With hybrid DFT (HSE06), we obtain for SrCoS2O8 (C2/m) a mean distance between the strontium site and the 10 closest atoms of 2.812 Å. With HISS, we obtain for cinnabar (HgS) (sheared by +2.25% between the [0001] and [1-100] axes) a calculated minimum vertical band gap of 3.007 eV. As measured, unstrained HgS (α (cinnabar, hexagonal), P3121) has a band gap of 2.0 eV. With DFT-LDA, we obtain for Lu2NS (P63/mmc) a cell volume per atom of 15.5 Å3/atom. With DFT (r2SCAN), we obtain for Pt3Ru3GeSi2 (P-62m) a calculated density of 13.11 g/cm3, an average nearest-neighbor distance of 2.410 Å, an a of 6.181 Å, a c lattice constant of 3.896 Å and a mean distance between the ruthenium site and the 11 closest atoms of 2.798 Å. With DFT (PBEsol), we obtain for CuO (P42/mmc) (uniaxial strain ∥ [001]: +1.2%) a ρ_0λ within the basal plane of 15.84 10⁻¹⁶ Ω m², a ρλ along the c-axis of 7.885 10⁻¹⁶ Ω m², a strain-induced change in total energy of 1.119 meV per atom and a uniaxial stress (tension positive) of 2.808 GPa. Calculations on Sc2InYN4 (C2/m) with DFT (PBEsol) yield a cell volume per atom of 12.3 Å3/atom. Calculations on stannite Cu2HgSnS4 (under biaxial strain of -1.5% in the (001) plane) with MACE-MPA-0 (machine-learned potential) yield a strain-induced change in total energy of 1.843 meV per atom and a mean in-plane stress (negative in compression) of -0.909 GPa. Calculations on Ge4SSeTe2 (R3m) (under biaxial strain of -1.5% in the (0001) plane) with EV93 yield a calculated minimum vertical band gap of 0.825 eV. Calculations on RuAsSe (P21/c) with PET-MAD-S 1.6 (machine-learned potential) yield a cell volume per atom of 17.7 Å3/atom. With mBJ, we obtain for RbBiTe2 (R-3m) (remark: doubtful) a m_h* (harmonic average over directions) of 1.097 m₀. Calculations on ScTiV2P2 (I4mm) with DFT (PBEsol) (remark: without LO-TO splitting) yield a highest optical phonon frequency at Γ of 402 1/cm. With PET-OMat-S (machine-learned potential), we obtain for Mo3Co3Al2 (R32) (at 4 GPa) a cell volume per atom of 13.2 Å3/atom. Calculations on Mg2OS (Pmmn) (under biaxial strain of +1.6% in the (001) plane) with DFT (r2SCAN) yield a distance from S to its farthest first-shell neighbor of 2.815 Å and a strain perpendicular to the (001) plane of -0.979 %. Calculations on YMnAl2 (Cmcm) with hybrid DFT (HSE06) yield a frequency of the lowest Γ-point optical mode (negative values denote imaginary frequencies) of 113.5 1/cm. Calculations on Ti2HfRh3 (P4/mmm) with DFT (PBEsol) yield an electronic density of states near the Fermi level (within about 0.2 eV) of 0.943 states/eV per atom, a shear modulus (VRH average) of 52.56 GPa, a VRH Young's modulus of 145.2 GPa, a C11 of 252.6 GPa, a C12 of 175.7 GPa and a C13 of 167.9 GPa. With optB88-vdW, we obtain for Ga3AlP2As2 (P3m1) (+2.4% uniaxial strain along [1-100], other dimensions held) a calculated minimum vertical band gap of 0.650 eV. Calculations on GaAl2N3 (P4/nmm) (-1.2% biaxial strain in the (110) plane) with PET-OMat-S+D3(BJ) (machine-learned potential) yield a lattice thermal conductivity at 300 K, averaged over x, y and z of 24.38 W/(m·K), a κ_ph(300 K) perpendicular to the c axis of 26.05 W/(m·K), a lattice thermal conductivity κ_L along c at 300 K of 21.04 W/(m·K) and a mean κ_lat of the monoisotopic crystal at T = 300 K of 24.53 W/(m·K). With PET-OMat-S (machine-learned potential), we obtain for BaCrNiAs2 (I-4m2) (+2.4% biaxial strain in the (100) plane) a cell volume per atom of 21.7 Å3/atom. Calculations on YCo2GeAs (Fmm2) with WC yield an electronic density of states near the Fermi level (within about 0.4 eV) of 0.634 states/eV per atom, a spin polarization ratio near the Fermi energy of 8.55 % and a largest local magnetic moment (spin contribution) of 0.639 Bohr magnetons. With SCAN+rVV10, we obtain for Ba2YLuO5 (P1) (remark: doubtful: it includes the strain energy of another functional's geometry) a formation energy per atom of -3.47 eV per atom. With DSH, we obtain for LaScIn2O6 (R-3) a calculated minimum vertical band gap of 5.878 eV. With evGW0@PBEsol, we obtain for BaMgC2N4 (P2/m) a calculated band gap of 4.44 eV. Calculations on MgCaO2 (R-3m) (-0.8% biaxial strain in the (0001) plane) with SevenNet-l3i5 (machine-learned potential) yield a cell volume per atom of 11.7 Å3/atom. Calculations on GdNi4Sn (Cmmm) with DFT (PBEsol) yield a frequency of the lowest Γ-point optical mode (negative values denote imaginary frequencies) of 83.52 1/cm. Calculations on PtIr2Cu (P4/mmm) with HSEsol yield a frequency of the lowest Γ-point optical mode (negative values denote imaginary frequencies) of 98.16 1/cm. Calculations on Ga2AlP3 (I-4m2) (at 6 GPa) with DFT (PBEsol) yield a cell volume per atom of 19.0 Å3/atom. With SevenNet-0 (machine-learned potential), we obtain for KLaTi2O6 (C2/m) a cell volume per atom of 17.3 Å3/atom. With PET-MAD-S 1.6 (machine-learned potential), we obtain for LaCuIn3 (I4mm) a frequency of the lowest Γ-point optical mode (negative values denote imaginary frequencies) of 55.85 1/cm. With DFT (r2SCAN), we obtain for AlB2-type ScB2 a phonon resistivity ρ_ph perpendicular to c at T = 300 K of 8.395 μΩ cm, a λ_e-ph of 0.317 and a mean free path of electrons at 300 K of 13.51 nm. Experimentally, it has a resistivity of 55 μΩ cm. With hybrid DFT (HSE06), we obtain for Ag3PS4 (Pmn21) a calculated band gap of 2.21 eV. Measurements on Ag3PS4 (Pmn21) find a band gap of 2.43 eV (powder, diffuse reflectance). With DFT (r2SCAN), we obtain for BaMgCd (P-6m2) a formation energy per atom of -0.19 eV per atom. With DFT (r2SCAN), we obtain for SnB2TiS6 (R-3) a m_h* (harmonic average over directions) of 0.425 m₀.